First-principles data

tetragonal Ge$_{7}$Si [P$\bar{4}$m2] by Tersoff (force field) => mean atomic volume 22.3 Å³/atom
Hf4ZrS10 [C2/m] by LDA => directional harmonic mean hole mass ⟨1/m$_{h}$*⟩⁻¹ 0.740 m_e
orthorhombic Ag$_{2}$BaSiS$_{3}$Se [Cmc2$_{1}$] by mBEEF => directional harmonic mean hole mass ⟨1/m$_{h}$*⟩⁻¹ 0.535 m_e
hexagonal PtYP [P$\bar{6}$m2] by HSE06 => mean atomic volume 18.8 Å³/atom
Gd3S2F4 [I4/mmm], -3% uniaxial strain along [001] by r²SCAN => spin polarization near E$_{F}$ -92.27 %, largest on-site spin moment 6.681 μ_B
IrNi2Si4 [R-3m] by HSE06 => E$_{f}$ -0.47 eV atom⁻¹
InB5AsSb5 [P3m1] by WC (remark: doubtful: it includes the strain energy of another functional's geometry) => E$_{f}$ 0.34 eV atom⁻¹
cubic IrRb$_{3}$H$_{6}$ [Fm$\bar{3}$m], at 3 GPa by HSEsol => photon energy at which the absorption coefficient reaches 10 μm⁻¹ 5.795 eV, 589 nm reflectivity 9.259 %, refractive index at a wavelength of 589 nm 1.875, k at 589 nm 0.000, refractive index at a wavelength of 193 nm 2.997, k at 193 nm 1.144
monoclinic In$_{6}$S$_{7}$ (hexaindium heptasulfide) [P2$_{1}$/m] by r²SCAN => mean atomic volume 23.4 Å³/atom; vs observed: volume 22.86 Å³/atom (diffraction)
FeCo5Ga2 [I4/mmm], +2% uniaxial strain along [100] by PBEsol => unit-cell parameter c 11.17 Å, theoretical density 8.941 g/cc, mean distance to the closest neighbouring atom 2.428 Å, shortest Co–neighbor distance in the first coordination shell 2.415 Å, maximum distance from Co to its first-shell neighbors 2.888 Å, mean ε$_{trans}$ -0.610 %
tetragonal Ba$_{2}$RbCsP$_{2}$ [P$\bar{4}$m2] by DD-RSH-CAM => calculated minimum vertical band gap 1.819 eV
trigonal V$_{3}$TaTi$_{2}$C$_{4}$ [P$\bar{3}$m1] by AM05 => D(E) averaged from about 0.2 eV below to about 0.2 eV above E$_{F}$ 0.574 states/eV per atom, spin polarization near E$_{F}$ 9.55 %, largest on-site spin moment 0.652 μ_B
orthorhombic PtIrRuMo$_{3}$ [Amm2], at 16 GPa by r²SCAN => unit-cell edge length a 8.819 Å, b lattice parameter 2.716 Å, unit-cell parameter c 14.21 Å, theoretical density 15.14 g/cc, mean distance to the closest neighbouring atom 2.688 Å, shortest Pt–neighbor distance in the first coordination shell 2.708 Å
orthorhombic BiTaLi$_{6}$O$_{8}$ [Fmm2], -3% uniaxial strain along [010] by evGW0@r2SCAN => calculated bandgap 4.94 eV
WRuNi2Ge2 [P4mm] by PBEsol => mean atomic volume 13.1 Å³/atom
ZrPdGa [P63/mmc] by r²SCAN => D(E) averaged from about 0.2 eV below to about 0.2 eV above E$_{F}$ 0.509 states/eV per atom
tetragonal Al$_{4}$CuCo$_{5}$ [P4/mmm] by PET-OMat-S (machine-learned potential) => G$_{Hill}$ 99.01 GPa, Young's modulus E in the Hill approximation 249.7 GPa, C11 250.5 GPa, C12 137.7 GPa, C13 132.2 GPa, C33 260.4 GPa
cubic OsTiSr$_{2}$O$_{6}$ [Fm$\bar{3}$m] by HSE06 => lowest optical phonon frequency at Γ (imaginary shown as negative) 62.18 cm⁻¹
rhombohedral Zn$_{2}$Cu$_{2}$Pd [R$\bar{3}$m] by r2SCAN+D3(BJ) => D(E) averaged from about 0.2 eV below to about 0.2 eV above E$_{F}$ 0.221 states/eV per atom
Nb6NiPt [Pm-3] by r²SCAN => bulk elastic modulus 204 GPa
monoclinic Pt$_{2}$MoSe$_{6}$ [C2/m] by LDA => magnetic moment 0.13 μ_B/atom
tetragonal Al$_{2}$Rh [I4/mmm] by SCAN => mean atomic volume 13.8 Å³/atom
orthorhombic TlU$_{2}$Se$_{6}$ [Immm], +2.4% biaxial strain in the (001) plane by r²SCAN => magnetic moment 0.49 μ_B/atom
monoclinic C$_{2}$H$_{4}$Sb$_{4}$ [P2$_{1}$/c] by SevenNet-l3i5 (machine-learned potential) (remark: doubtful: it includes the strain energy of another functional's geometry) => E$_{f}$ 0.72 eV atom⁻¹